{"formula": "cuprite copper(I) oxide", "case": "+4.5% shear strain between [110] and [001]", "xc": "DFT-PBEsol", "remark": "without LO-TO splitting", "top zone-centre optical mode [cm⁻¹]": 658, "expt.": "unstrained Cu2O (cuprite, Pn-3m): highest zone-centre phonon 605 cm⁻¹ (single crystal, infrared reflectance with Kramers-Kronig transformation)"}
{"formula": "hexagonal PdAg", "sg": "P-6m2", "xc": "revTPSS", "density of states N(E) averaged over approximately EF ± 0.2 eV [states/eV per atom]": 0.485, "Fermi velocity averaged over the Fermi surface [10⁵ m/s]": 6.651, "direction-averaged Drude plasma frequency [eV]": 6.336, "in-plane Drude plasma frequency [eV]": 6.560, "unscreened plasma frequency along c [eV]": 5.863, "mean ρ0 × λ over crystal directions [10⁻¹⁶ Ω m²]": 8.888}
{"formula": "cubic lead(IV) sulfide", "sg": "Fd-3m", "case": "on the lattice of SnS2", "xc": "DFT (LDA)", "remark": "doubtful: the gap is so narrow that the bands may be crossed or inverted", "calculated minimum direct band gap [eV]": 0.163}
{"formula": "LiZrPtIn", "sg": "F-43m", "case": "+2% biaxial strain in the (001) plane, other dimensions held", "xc": "DFT (r2SCAN)", "energy difference ΔE with respect to the unstrained lattice [meV per atom]": 11.18, "average in-plane stress (tensile positive) [GPa]": 5.259}